DFT results

Formula	Space group	Method	Remark	Formation energy [eV per atom]	measured
GeSe2	P3121	SCAN	doubtful: it includes the strain energy of another functional's geometry	-0.18	GeSe2 (P21/c): formation enthalpy = -102 kJ/mol (by combustion calorimetry in fluorine)